Crystal, Symmetry, Method, Compression modulus [GPa], experiment
rhombohedral bismuth selenide, -, r2SCANh, 25, "bulk modulus = 53 GPa (rhombohedral tetradymite, 300 K, high-pressure powder XRD)"
titanium beryllide, I4/mmm, BLYP, 123, bulk modulus = 123 GPa
TbIG (terbium iron garnet), -, PBEsol, 163, -
Bi2Ge3O9, P63/m, HSE06+D3, 53, -